| compound | symmetry | case | theory | remark | result | measured |
|---|---|---|---|---|---|---|
| orthorhombic tantalum vanadium sulfide Ta<sub>3</sub>VS<sub>10</sub> | Pmm2, orthorhombic | - | optB88-vdW | - | density of states N(E) averaged over approximately E<sub>F</sub> ± 0.4 eV 0.471 states/eV per atom | - |
| L12 Fe<sub>3</sub>Ni | - | +1% uniaxial deformation along [001] | MACE-MPA-0 (machine-learned potential) | - | strain energy 0.194 meV atom⁻¹; applied uniaxial stress (σ > 0 for tension) 0.556 GPa | - |
| SiSn | P63mc | - | DFT-PBE | - | second-order elastic constant C<sub>44</sub> 29.92 GPa; Poisson's ratio ν<sub>H</sub> in the Hill approximation 0.226; calculated Vickers hardness (empirical relation) 5.634 GPa; polycrystalline longitudinal sound velocity 4.910 km s⁻¹; shear sound speed (polycrystalline) 2.921 km s⁻¹; θ<sub>D</sub> from the mean sound velocity 317.6 K | - |
| monoclinic cobalt platinum silicide CoPt<sub>3</sub>Si<sub>4</sub> | Pm, monoclinic | - | PW91 | - | density of states N(E) averaged over approximately E<sub>F</sub> ± 0.2 eV 0.282 states/eV per atom | - |
| α-lithium nitride | - | (0001) biaxial strain, ε = +1% | DFT-PBEsol | without LO-TO splitting | maximum zone-center phonon frequency (no LO-TO splitting) 692 cm^-1 | - |
| orthorhombic ordered Sc<sub>0.5</sub>In<sub>0.5</sub>N | Pmn2<sub>1</sub>, orthorhombic | - | r2SCAN+D3(BJ) | - | E<sub>f</sub> -1.02 eV/atom | - |
| trigonal ordered HfS<sub>0.5</sub>Se<sub>1.5</sub> | P3m1, trigonal | (0001) biaxial strain, ε<sub>∥</sub> = +2%, ε<sub>⊥</sub> = 0 | r2SCAN+rVV10 | - | softest optical mode frequency at q = 0 (negative if unstable) 19.58 cm^-1 | - |
| hexagonal strontium copper nitride SrCuN | P6<sub>3</sub>/mmc, hexagonal | - | DFT-PBE | - | atomic volume 15.7 Å³/atom | SrCuN (Pnma): volume 17.92 Å³/atom (diffraction) |
| trigonal GeSi<sub>5</sub> | P3m1, trigonal | - | GFN1-xTB (tight binding) | - | atomic volume 22.3 Å³/atom | - |
| monoclinic ScCN | C2/m, monoclinic | cell parameters taken from ThCN | DFT-r2SCAN | - | density of states N(E) averaged over approximately E<sub>F</sub> ± 0.2 eV 0.875 states/eV per atom | - |
| tetragonal iron gallium telluride FeGa<sub>2</sub>Te<sub>4</sub> | P-42m, tetragonal | (001) biaxial strain, ε = +3% | DFT-r2SCAN | not the ground state | magnetic moment 0.57 μB/atom | - |
| tetragonal Ag-Cu-Ni-Sn compound Ag<sub>3</sub>CuNi<sub>2</sub>Sn<sub>2</sub> | P-4m2, tetragonal | -0.8% uniaxial deformation along [100] | DFT-r2SCAN | - | density of states N(E) averaged over approximately E<sub>F</sub> ± 0.2 eV 0.416 states/eV per atom | - |
| monoclinic scandium indium aluminum nitride Sc<sub>2</sub>In<sub>2</sub>AlN<sub>5</sub> | C2/m, monoclinic | - | CHGNet 0.3.0 (machine-learned potential) | - | atomic volume 11.5 Å³/atom | - |
| orthorhombic TiTaSiGe | Pmmm, orthorhombic | (001) biaxial strain, ε = +2% | DFT-PBEsol | - | density of states N(E) averaged over approximately E<sub>F</sub> ± 0.2 eV 0.481 states/eV per atom; strain energy 7.098 meV atom⁻¹; mean biaxial stress (tension positive) 3.727 GPa | - |
| chromium thiophosphate | - | two-dimensional crystal | DFT-PBE | - | electron affinity 4.97 eV | - |
| hexagonal ordered Ta<sub>0.5</sub>Nb<sub>0.5</sub>N | P-6, hexagonal | (0001) biaxial strain, ε = -1% | MACE-MPA-0 (machine-learned potential) | - | strain energy 3.966 meV atom⁻¹; mean biaxial stress (tension positive) -5.700 GPa | - |